Computed values

Compound; Space group; System; Functional; Remark; Result; lab value
HgBaAsH; P4/nmm; -; GGA-PBEsol; -; wavenumber of the lowest-lying optical phonon at the Brillouin zone centre (negative if imaginary) 41.45 cm-1; -
TiMgF6; C2/m; -; mBEEF; doubtful; CBM effective mass 6.65 mₑ; -
GaAgPdBa; R3m; -; HISS+SOC; -; atomic volume 25.4 Å³ per atom; -
ZnCdTe2; Pmn21; -; SOGGA11; -; "highest Γ-point phonon frequency of the simulation cell 177.2 cm-1; excess enthalpy over a mechanical mixture of P42/mnm ZnTe and P42/mnm CdTe 18.63 meV per atom"; -
BiSbSTeSe; Cm; biaxially strained by -1% in the (100) plane; vdW-DF; -; atomic volume 33.0 Å³ per atom; -
PdKRb2Cl5F; Cm; -; vdW-DF2; -; formation energy -1.76 eV per atom; -
SbNS2F6; C2/m; at p = 3 GPa; DD-PBE0; -; theoretical electronic band gap 4.63 eV; -
LaGaO3; P63/mmc; -; SevenNet-0 (machine-learned potential); -; atomic volume 14.4 Å³ per atom; LaGaO3 (Pnma): volume = 11.78 Å³/atom (diffraction)
AlIn2Sc2N5; R-3m; -; r²SCAN; -; atomic volume 11.3 Å³ per atom; -
NaFeO3; R-3c; -; PBEsol+SOC; not the ground state; "maximum local spin moment 2.063 Bohr magnetons; largest single-atom μ_orb (magnitude) 0.003 Bohr magnetons"; -
TeO2; C2/c; -; BEEF-vdW; doubtful: it relaxed to a cell whose proportions differ from the given one's by over 8%; wavenumber of the lowest-lying optical phonon at the Brillouin zone centre (negative if imaginary) 109.8 cm-1; -
MgSr2Al7; P-4m2; -; GGA-PBEsol; -; atomic volume 22.3 Å³ per atom; -
TaAu3SSe3; R3m; -; GGA-PBEsol; -; "second-order elastic constant C13 27.25 GPa; second-order elastic constant C33 58.65 GPa; second-order elastic constant C44 22.73 GPa; Voigt-Reuss-Hill Poisson ratio ν_VRH 0.283; vL (polycrystal) 2.757 km s⁻¹; transverse sound velocity vt of the polycrystalline aggregate 1.516 km s⁻¹"; -
AlNi7; I4/mmm; biaxially strained by -1.5% in the (100) plane; HSE; -; "average DOS within approximately ±0.2 eV of the Fermi level 0.274 states/eV per atom; spin polarization near the Fermi level -8.30 %; maximum local spin moment 0.975 Bohr magnetons"; -
Ca4As2BrI; R-3m; shear strain of +4.5% between the [11-20] and [1-100] directions; r²SCAN; without LO-TO splitting; top zone-centre optical mode 240 cm-1; -
InGa2AsNSb; P1; -; GGA-PBEsol; doubtful: it relaxed to a cell whose proportions differ from the given one's by over 8%; atomic volume 21.2 Å³ per atom; -
RhPtNi2Ge2; P4mm; -; HSE12s; -; theoretical electronic band gap 0.00 eV; -
RbY2TlSe4; P-6m2; -; PET-OMat-S (machine-learned potential); -; "GH 21.04 GPa; VRH Young's modulus 52.94 GPa; second-order elastic constant C11 66.47 GPa; second-order elastic constant C12 22.42 GPa; second-order elastic constant C13 21.26 GPa; second-order elastic constant C33 64.96 GPa"; -
Ga6InAs5Sb2; Imm2; (001) biaxial strain, ε∥ = +2%, ε⊥ = 0; GGA-PBEsol; -; theoretical electronic band gap 0.00 eV; -
CuPtLa2; Amm2; -; r²SCAN; -; formation energy -0.72 eV per atom; -
La2S2Te; Immm; -; r²SCAN; -; atomic volume 36.2 Å³ per atom; -
LiNbO3-type SnMgO3; -; -; HSE; -; theoretical minimum direct band gap 4.268 eV; -
Mg2La2Cu2Si3Ge; C2; -; GGA-PBEsol; -; wavenumber of the lowest-lying optical phonon at the Brillouin zone centre (negative if imaginary) 80.90 cm-1; -
MgBa2Cl6; P-62m; -; PBE0-1/3+SOC; -; "theoretical minimum direct band gap 6.176 eV; second-order elastic constant C11 59.18 GPa; second-order elastic constant C12 30.25 GPa; second-order elastic constant C13 27.22 GPa; second-order elastic constant C33 67.51 GPa; second-order elastic constant C44 -32.47 GPa"; -
1T-NbSe2; P-3m1; at p = 2 GPa; r2SCAN+D3(BJ); without LO-TO splitting; top zone-centre optical mode 318 cm-1; -
Hf4N4At3Br; Fmm2; -; rVV10; doubtful; directionally averaged hole effective mass (harmonic mean) 0.444 mₑ; -
BiZnTe; Pmn21; -; r²SCAN; -; "density ρ 7.955 g/cm3; average nearest-neighbor distance ⟨dNN⟩ 2.793 Å; cell parameter a 3.991 Å; length of lattice vector b 6.010 Å; lattice parameter c 6.996 Å; ⟨d⟩ from the Zn site to its 6 NNs 2.872 Å"; -
PtBaTeO6; P312; -; MS1; -; CBM effective mass 1.24 mₑ; -
ZnSrO2; P4/mmm; -; WC; -; atomic volume 13.6 Å³ per atom; ZnSrO2 (Pnma): volume = 13.90 Å³/atom (diffraction)
In4PAsSb2; R3m; -; PET-OMat-S+D3(BJ) (machine-learned potential); -; "GH 20.13 GPa; VRH Young's modulus 52.91 GPa; second-order elastic constant C11 78.56 GPa; second-order elastic constant C12 33.46 GPa; second-order elastic constant C13 28.76 GPa; second-order elastic constant C33 88.02 GPa"; -
NiPtCoMn; Pmmm; biaxially strained by -1.5% in the (001) plane; optB86b-vdW; -; net magnetization 1.08 μ_B/atom; -
Rh2BaSb2; I4/mmm; -; TM; -; theoretical electronic band gap 0.00 eV; -